DFT results

r²SCAN gives MgCd$_{2}$O$_{3}$ in P$\bar{3}$m1, no. 164 (ε$_{biax}$ = +1.5% in the (0001) plane) (remark: without LO-TO splitting) a top zone-centre optical mode of 508 1/cm.
r²SCAN gives FeO in P42/mmc (remark: not the ground state; doubtful: the cell isn't fully relaxed; without LO-TO splitting) a top zone-centre optical mode of 699 1/cm. Experimentally, FeO (rock salt, Fm-3m) has a highest zone-centre phonon of 320 cm⁻¹ (inelastic neutron scattering).
PBEsol predicts that Li$_{2}$RhO$_{2}$F in P$\bar{3}$m1, no. 164 (remark: without LO-TO splitting) has a top zone-centre optical mode of 576 1/cm.
EAM (force field) predicts that TaMo5 in Cmmm (+2% biaxial strain in the (001) plane, other dimensions held) (remark: without LO-TO splitting) has a top zone-centre optical mode of 259 1/cm.
PBEsol gives ScNaSSe in R3m, no. 160 (remark: doubtful; without LO-TO splitting) a top zone-centre optical mode of 329 1/cm.
PBEsol predicts that YGa$_{2}$AlN$_{4}$ in I$\bar{4}$, no. 82 (remark: without LO-TO splitting) has a top zone-centre optical mode of 640 1/cm.
SevenNet-l3i5 (machine-learned potential) gives RhCu in I4$_{1}$/amd, no. 141 (remark: without LO-TO splitting) a top zone-centre optical mode of 191 1/cm.
PET-OMAD-S (machine-learned potential) predicts that Hf$_{6}$NiGe$_{2}$ in P$\bar{6}$2m, no. 189 (uniaxial strain ∥ [0001]: +1%, transverse dimensions constant) (remark: without LO-TO splitting) has a top zone-centre optical mode of 223 1/cm.